DFT results

Measurements on InN (F-43m) find a highest zone-centre phonon of 457 cm⁻¹ (film, Raman scattering). DFT (LDA) gives cubic indium nitride (-3% biaxial strain in the (001) plane, other dimensions held) (remark: without LO-TO splitting) a highest zone-center phonon frequency of 525 cm-1.

SevenNet-l3i5 (machine-learned potential) gives RhCo (P-6m2) (+2.4% biaxial strain in the (10-10) plane) (remark: without LO-TO splitting) a highest zone-center phonon frequency of 288 cm-1.

PBE+D3(BJ) gives MoWS4 (P-6m2) (-0.5% biaxial strain in the (0001) plane) (remark: without LO-TO splitting) a highest zone-center phonon frequency of 469 cm-1.

Experiment gives unstrained ZnSb (orthorhombic, Pbca) a highest zone-centre phonon of 195 cm⁻¹ (single crystal, infrared reflectivity). MACE-MPA-0+D3(BJ) (machine-learned potential) gives orthorhombic zinc monoantimonide (-1% uniaxial strain along [100]) (remark: without LO-TO splitting) a highest zone-center phonon frequency of 199 cm-1.

MACE-MPA-0 (machine-learned potential) gives HfTiB4 (P6/mmm) (+3.6% uniaxial strain along [0001]) (remark: without LO-TO splitting) a highest zone-center phonon frequency of 790 cm-1.

rVV10 predicts that CrNbS4 (P-6m2) (at 8 GPa) (remark: doubtful; without LO-TO splitting) has a highest zone-center phonon frequency of 456 cm-1.

In the lab, unstrained TiO2 (rutile, P42/mnm) shows a highest zone-centre phonon of 826 cm⁻¹ (Raman-active B2g mode). MACE-MPA-0 (machine-learned potential) gives rutile titanium dioxide (P4_2/mnm) (+2.25% biaxial strain in the (001) plane, other dimensions held) (remark: without LO-TO splitting) a highest zone-center phonon frequency of 710 cm-1.

DFT-PBE gives AgCuIn4 (I422) (remark: without LO-TO splitting) a highest zone-center phonon frequency of 181 cm-1.

DFT-PBE gives WHfSi2 (P-6m2) (remark: without LO-TO splitting) a highest zone-center phonon frequency of 391 cm-1.

GFN1-xTB (tight binding) predicts that Ga3AlP4 (P3m1) (remark: without LO-TO splitting) has a highest zone-center phonon frequency of 382 cm-1.

PET-OMat-S (machine-learned potential) predicts that Tl2LiSbI6 (Fm-3m) (remark: without LO-TO splitting) has a highest zone-center phonon frequency of 200 cm-1.

SevenNet-0 (machine-learned potential) predicts that In2YAl3N6 (Cm) (remark: without LO-TO splitting) has a highest zone-center phonon frequency of 714 cm-1.

DFT-PBEsol predicts that Cd2Hg2STe3 (Pm) (remark: without LO-TO splitting) has a highest zone-center phonon frequency of 251 cm-1.

Experiment gives unstrained CuAlO2 (delafossite 3R, R-3m) a highest zone-centre phonon of 773 cm⁻¹ (powder, 300 K, Raman spectroscopy). rigid-ion Morse (force field) predicts that 2H-copper aluminum oxide (-4.5% uniaxial strain along [0001], other dimensions held) (remark: without LO-TO splitting) has a highest zone-center phonon frequency of 1194 cm-1.

DFT-PBE gives half-Heusler lanthanum platinum bismuthide (remark: without LO-TO splitting) a highest zone-center phonon frequency of 126 cm-1.

DFT-PBEsol gives ZrCu2Au (Fm-3m) (remark: without LO-TO splitting) a highest zone-center phonon frequency of 220 cm-1.

DFT-PBEsol predicts that NaAsSe2 (R-3m) (remark: without LO-TO splitting) has a highest zone-center phonon frequency of 227 cm-1.

DFT-PBEsol gives Ca2TiSnO6 (Fm-3m) (remark: without LO-TO splitting) a highest zone-center phonon frequency of 870 cm-1.

DFT (LDA) gives Ag2InGaTe4 (Fmm2) (remark: without LO-TO splitting) a highest zone-center phonon frequency of 211 cm-1.

DFT-PBEsol predicts that LaLuO3 (lanthanum lutetium oxide) (P3m1) (-0.8% biaxial strain in the (0001) plane) (remark: without LO-TO splitting) has a highest zone-center phonon frequency of 526 cm-1.

As measured, InSb (F-43m) has a highest zone-centre phonon of 179.5 cm⁻¹ (300 K, THz-TDS and far-FTIR reflectivity). DFT-r2SCAN predicts that InSb (indium antimonide) (remark: without LO-TO splitting) has a highest zone-center phonon frequency of 174 cm-1.

PET-MAD-S 1.6 (machine-learned potential) predicts that CSi9 (R3m) (remark: without LO-TO splitting) has a highest zone-center phonon frequency of 754 cm-1.

DFT-r2SCAN gives TaSi5Ge6 (C2) (remark: without LO-TO splitting) a highest zone-center phonon frequency of 390 cm-1.

DFT (LDA) gives BaSnO2 (P4mm) (remark: without LO-TO splitting) a highest zone-center phonon frequency of 344 cm-1.